[PBEsol] MnTe (P4_2/mnm, No. 136), with the lattice vectors of ZnTe: electronic density of states near the Fermi level (within about 0.2 eV) = 0.607 states/eV per atom, spin polarization around the Fermi energy = -15.37 %, largest on-site spin moment = 3.583 μ_B [observed: unstrained MnTe (NiAs type, P63/mmc): ordered moment 5 μB (for Mn)]
[PBEsol] BaSrCaFeSe6 (P42/mmc): electronic density of states near the Fermi level (within about 0.4 eV) = 0.799 states/eV per atom, spin polarization around the Fermi energy = -37.36 %, largest on-site spin moment = 1.857 μ_B
[PBEsol] Ti8Co6PdPt (P2/m, No. 10) (remark: doubtful): magnetic moment per atom = 0.14 μ_B/atom
[r2SCAN+D3(BJ)] thiourea (CH4N2S) (Pnma), at 1.5 GPa (remark: without LO-TO splitting): highest optical phonon frequency at Γ = 3546 1/cm [observed: CH4N2S (Pnma) at ambient pressure: highest zone-centre phonon 3377 cm⁻¹ (powder, FTIR transmission)]
[PBEsol] Zr3Ir2PdGaAl2 (Amm2, No. 38): reflectance (589 nm) = 55.85 %, n at 589 nm = 3.805, optical extinction coefficient at a wavelength of 589 nm = 3.374, n at 193 nm = 1.212, optical extinction coefficient at a wavelength of 193 nm = 2.199
[r2SCAN] Cu4Ni2SiGeO10 (Cm, No. 8), +1.5% uniaxial strain parallel to [001]: maximum distance from Ni to its first-shell neighbors = 2.168 Å, average transverse strain = -0.525 %
[HSE06] TaCrIr6 (P4/mmm): computed E_g = 0.00 eV
[PBEsol] Ni2AuCuIn2 (P3m1, No. 156): density = 11.23 g/cm3, average nearest-neighbor distance = 2.613 Å, lattice constant a = 4.328 Å, unit-cell edge length c = 5.537 Å, mean Au-site bond distance (CN = 14) = 2.895 Å
[HSE06] LiLa2FeO6 (R-3, No. 148), under biaxial strain of -1% in the (11-20) plane (remark: not the ground state; doubtful): average electron effective mass = 1.55 m_0
[rSCAN] Ta2Cr3C2N3 (P3m1, No. 156), under biaxial strain of -2.25% in the (0001) plane: electronic density of states near the Fermi level (within about 0.2 eV) = 0.228 states/eV per atom
[HSE06] Ni3Ag2Cu2 (C2/m), on the lattice of Pd3Ag2Cu2: computed E_g = 0.00 eV
[PBEsol] LaScAl2O6 (P4/mmm, No. 123), pressure: 6 GPa: directional harmonic mean hole mass ⟨1/m_h*⟩⁻¹ = 0.818 m_0
[AM05] BaAl2Ga2O7 (P6_3/m, No. 176), pressure: 4.5 GPa: directional harmonic mean hole mass ⟨1/m_h*⟩⁻¹ = 2.181 m_0
[LDA] C7H7IN2S (P-1, No. 2), pressure: 2 GPa: average electron effective mass = 2.72 m_0
[PET-OMAD-S+D3(BJ) (machine-learned potential)] P3Cl14Br (I4/m): formation enthalpy = -0.75 eV atom⁻¹
[HSE06] Al4CO4 (Cmc2_1, No. 36), uniaxially strained by +1% along [100], zero transverse strain: computed E_g = 5.15 eV